DFT results

Crystal	Space group	Case	Functional	Remark	Result	measured
InAl3O6	R32	R3 order with 38% unlike pairs	PBE	doubtful: it includes the strain energy of another functional's geometry	energy relative to the R3 order with 50% unlike pairs 2.955 meV/atom	-
sodium hexafluorobismuthate (NaBiF₆)	Fm3̄m, #225	on the lattice of NaSbF6	PBEsol	-	mean electron effective mass 1.00 electron masses	-
Al2SiO5	C2/c	-	HSE06@PBE	-	computed smallest direct gap 7.938 eV	Al2SiO5 (Pnma): band gap 9.1 eV (single crystal, XPS valence edge plus core-level electron energy loss onset)
Mo₂ReS₃Se₃	-	freestanding sheet	LDA+SOC	doubtful: the average over energy may be far from the value at the Fermi level itself, and can even change the other way	density of states within about 0.2 eV of the Fermi level 0.542 states/eV per atom	-
MoIrSi	F-43m	on the lattice of MoCoSi	r²SCAN	-	density of states within about 0.2 eV of the Fermi level 0.580 states/eV per atom; mean Fermi velocity 4.877 10⁵ m/s	-
Ti₂CoCu	P4/mmm, #123	-	PBEsol	-	formation energy -0.2 eV per atom	-
Ba₂HfZrTe₆	P3̄m1, #164	-	PBE	-	volume 35 Å³ per atom	-
Zn2SSe	P-4m2	+0.75% biaxial strain in the (001) plane	rVV10	-	computed smallest direct gap 1.187 eV	-
W₃Mn₂C	R32, #155	-	PBE	-	lattice constant a 9.582 Å; lattice constant c 11.72 Å	-
Pt₂ZnSe₃	P3̄m1, #164	-	PBEsol	-	volume 19 Å³ per atom	-
AgCuZrS3	Cmcm	-	PBE	doubtful	hole mass (harmonic mean over directions) 0.522 m_e	-
Sc₅InN₆	P2/m, #10	-	optB88-vdW	-	mean electron effective mass 0.28 electron masses	-
Au₃La	Fm3̄m, #225	-	WC	doubtful	density of states within about 0.2 eV of the Fermi level 0.373 states/eV per atom	-
hexagonal diamond (carbon)	-	-0.8% biaxial strain in the (0001) plane	RPBE	-	computed smallest direct gap 5.069 eV	unstrained C (diamond, Fd-3m): smallest direct gap 7.3 eV (Γ25'v to Γ15c)
InBNP	Pmm2, #25	-	LDA	doubtful: it includes the strain energy of another functional's geometry	formation energy 0.5 eV per atom	-
antimony (Sb)	Fm3̄m, #225	-	r²SCAN	-	density of states within about 0.2 eV of the Fermi level 0.684 states/eV per atom; mean Fermi velocity 14.19 10⁵ m/s	-